Calculated properties

## TiW2NbCo8 (space group No. 156)
GGA-PBEsol results
net magnetic moment μ: 0.2 μB per atom

## MgCd2Hg2Te5 (space group No. 44), biaxial ε_∥ = +1.5%, (001) plane
PET-OMat-S (machine-learned potential) results
volume: 37 Å^3/atom

## Co3Ni (space group No. 59)
EAM (force field) results
remark: without LO-TO splitting
ω_max(Γ): 318 cm^-1

## CuAlF6 (space group No. 143)
SevenNet-l3i5 (machine-learned potential) results
bulk modulus: 37 GPa

## In2Sb4N3P3 (space group No. 156), in the Ga2Sb4N3P3 lattice
HSE results
DOS near E_F (about ±0.4 eV): 0.311 states/eV per atom

## C5FeO5 (space group No. 15)
rVV10 results
CBM effective mass: 4.64 mₑ

## ZrIr2SiGe (space group No. 107), under uniaxial strain of -4.5% in the [001] direction
PET-MAD-S 1.6 (machine-learned potential) results
volume: 16 Å^3/atom

## CrFe5Al2 (space group I4/mmm), -1.2% uniaxial strain along [001]
GGA-PBEsol results
volume: 11 Å^3/atom

## Ge2Si2C (space group Imm2)
GGA-PBEsol results
DOS near E_F (about ±0.2 eV): 0.126 states/eV per atom

## K2NiCl5 (space group I4mm), on the lattice of Rb2NiCl5
MACE-MPA-0 (machine-learned potential) results
G_VRH: 6.35 GPa
Young's modulus (Voigt–Reuss–Hill average): 15.63 GPa
elastic stiffness constant C11: 19.75 GPa
elastic stiffness constant C12: 4.03 GPa
elastic stiffness constant C13: 6.01 GPa
elastic stiffness constant C33: 15.46 GPa

## Lu (space group No. 194)
HSE results
DOS near E_F (about ±0.2 eV): 1.555 states/eV per atom
average electron speed at the Fermi level: 3.161 10⁵ m/s

## InAlWO6 (space group P-31c)
r²SCAN results
formation energy from the elements: -2.5 eV atom⁻¹

## HfZr3O8 (space group P422)
MACE-MPA-0 (machine-learned potential) results
volume: 11 Å^3/atom

## Al3InS4F4 (space group No. 156)
DFT-LDA results
hole effective mass m_h* harmonically averaged over directions: 2.071 mₑ

## CuNi5Al2 (space group No. 139)
PET-OMat-S (machine-learned potential) results
lowest zone-centre optic mode frequency (negative when imaginary): 120.6 cm^-1

## Ca3Mg2Li2P4 (space group No. 164)
evGW0@r²SCAN results
E_onset (α = 10 μm⁻¹): 3.814 eV
reflectance (589 nm): 20.53 %
589 nm refractive index: 2.657
k (589 nm): 0.000
193 nm refractive index: 2.264
k (193 nm): 2.038

## wurtzite-derived Mg2PN3, ε_biax = +2.4% in the (100) plane, all other strains zero
HSE results
computed VBM–CBM gap: 4.7 eV
observed: unstrained Mg2PN3 (Cmc21): band gap 5.0 eV (powder, diffuse reflectance)

## pyrochlore Bi2Sn2O7, ε_biax = +2% in the (110) plane, all other strains zero
GGA-PBEsol results
strain-induced change in total energy: 11.61 meV per atom
average in-plane stress (σ_xx + σ_yy)/2 (tensile > 0): 6.920 GPa

## Li2SnGeSe4 (space group No. 8)
HSE results
computed VBM–CBM gap: 2.0 eV

## U3O8 (space group Cmcm)
HSE results
remark: doubtful: it includes the strain energy of another functional's geometry
formation energy from the elements: -3.5 eV atom⁻¹
observed: U3O8 (alpha): formation enthalpy -3574.8 kJ/mol, or -3.3682 eV/atom (298 K)

## Ta2GaGe (space group No. 194)
vdW-DF-C09 results
volume: 18 Å^3/atom

## La2O3 (space group No. 62), ε_biax = +1% in the (100) plane, all other strains zero
r²SCAN results
CBM effective mass: 0.86 mₑ

## HfNbSnS6 (space group No. 162)
HSE06+D3(BJ) results
computed VBM–CBM gap: 0.0 eV

## Zr5SSe8Te (space group P3m1)
rev-vdW-DF2 results
volume: 25 Å^3/atom

## Fe2Co3Ni4 (space group No. 12)
GGA-PBEsol results
volume: 11 Å^3/atom

## RuTi2O6 (space group No. 149)
GGA-PBEsol results
net magnetic moment μ: 0.2 μB per atom

## Nb3Cu (space group No. 65)
r²SCAN results
density ρ: 8.623 g/cm3
mean distance to the closest neighbouring atom: 2.708 Å
a: 3.452 Å
b: 4.261 Å
c-axis length: 8.962 Å
mean Nb-site bond distance (CN = 14): 2.994 Å

## CsBaHgBi (space group No. 216)
TPSS results
formation energy from the elements: -0.6 eV atom⁻¹

## Fe6CdSi (space group No. 166), ferromagnetic
LAK results
net magnetic moment μ: 1.9 μB per atom

## WC-type ZrTe
optB88-vdW results
DOS near E_F (about ±0.2 eV): 0.168 states/eV per atom
average electron speed at the Fermi level: 2.645 10⁵ m/s

## Cd2Pb3SnS6 (space group P3m1)
DFT-LDA results
remark: doubtful: it includes the strain energy of another functional's geometry
formation energy from the elements: -0.7 eV atom⁻¹

## Au2Ag3 (space group P2/m)
GGA-PBEsol results
formation energy from the elements: 0.0 eV atom⁻¹